According to r²SCAN, WS2 grown at 1100 °C (anion share 0.7) with Nb at a doping level of 10^20.51 cm⁻³ has a log10 of the holes per cm³ of 20.51, an acceptor level of 0.110 eV, a log10 of the solubility per cm³ of 20.81 and a supersaturation of -0.225 eV.
According to HSE (25% exact exchange in Si, 33% in Ge) defect energies with mass action, Si:Ga ([Ga] = 10^19.3 cm⁻³) grown at 900 °C has a log10 of the holes per cm³ of 19.30, a log10 of the solubility per cm³ of 19.50 and a supersaturation of -0.0892 eV.
At the DFT-r2SCAN level, Cu2Ge2Np (I4/mmm) shows a volume of 17.2 Å³/atom.
According to DFT-HSE06, rhombohedral KNbO3 (R3m) has a calculated least direct gap of 4.63 eV.
At the r²SCAN+rVV10 level, KP2Ru2 (I4/mmm) shows a volume of 19.7 Å³/atom.
At the DFT-HSE06 level, Be2O3Zn (Cmc2_1) shows a calculated least direct gap of 5.79 eV.
At the DFT-r2SCAN level, K2O6PV (P2_1/c) shows a density of 2.63 g/cm³, an energy above competing phases of -17 meV/atom and a cohesive energy of 5.19 eV/atom.
According to r²SCAN+rVV10, Cu2P2SeSr3 (R-3m) has a volume of 22.7 Å³/atom.
When Ga2O4Zn (Fd-3m) is measured, the electronic permittivity is 3.78 (single crystal, infrared ellipsometry). According to DFT-r2SCAN, Ga2O4Zn (R3m) has an electronic permittivity by r2SCAN of 3.90.
At the DFT-r2SCAN level, Ba2NiSi3 (P-62m) shows a volume of 25.0 Å³/atom.
As measured, Mg0.5Zn0.5O (alloy, P63mc) has a band gap of 4.5 eV (film). At the DFT-HSE06 level, ordered Mg0.5Zn0.5O (R-3m) shows a calculated least direct gap of 4.84 eV.
According to r²SCAN+D4, HfO8Te2Zr (Pnc2) has a volume of 12.6 Å³/atom.
At the HSE (25% exact exchange, 33% in cubic BN) defect energies in mass action level, BP grown in a hydrogen ambient (10^−1 bar, 1050 °C, anion share 0.5) with Be at a doping level of 10^19.6 cm⁻³ and given a post-growth anneal at 600 °C shows a log10 of the holes per cm³ of 19.60 and a supersaturation of 0.522 eV.
Experiment gives CdGa2O4 (Fd-3m) a formation enthalpy of -1355 kJ/mol (298 K). At the DFT-r2SCAN level, CdGa2O4 (Pnma) shows a formation energy of -1.82 eV/atom.
At the r²SCAN+rVV10 level, CrI12Zr6 (R-3) shows a formation energy of -0.99 eV/atom.
At the r²SCAN+rVV10 level, CsO3Pa (Cmcm) shows a density of 6.89 g/cm³ and a cohesive energy of 6.49 eV/atom.
At the DFT-r2SCAN level, Pd13Sb2Sr3 (P4/mmm) shows a formation energy of -0.43 eV/atom.
At the r²SCAN+rVV10 level, Cl2Hg2P (C2/m) shows a lowest optical vibration at Γ of 29 cm⁻¹ and a highest vibration at Γ, with the longitudinal shift of 477 cm⁻¹.
According to HSE (25% exact exchange in Si, 33% in Ge) defect energies with mass action, Ge:Ga ([Ga] = 10^20.02 cm⁻³) grown at 850 °C has a log10 of the holes per cm³ of 20.02, a log10 of the solubility per cm³ of 20.68 and a supersaturation of -0.458 eV.
According to r²SCAN with independent particles and HSE06's gap, at 589 nm, CdO4S (Cmcm) (gap: HSE06, wavelength: 589, thickness: 500) has a refractive index at 589 nm, if that lies below the direct gap of 1.72 and a birefringence at 589 nm, if that lies below the direct gap of 0.017.
According to r²SCAN+D4, Cu2HfTe4Zn (I-42m) has a net magnetic moment of 0.00 μB/atom.
At the DFT-r2SCAN level, the (001) surface of YTa6Ru3 (P4/mmm) shows a surface energy of 1.75 J/m2.
As measured, GdPt2 (Fd-3m) has a formation enthalpy of -299.9 kJ/mol (powder, direct synthesis calorimetry). According to DFT-r2SCAN, cubic Laves phase GdPt2 has a formation energy of -1.14 eV/atom.
According to DFT-PBE, CsS4Ti2 (R-3m) has a volume of 25.3 Å³/atom.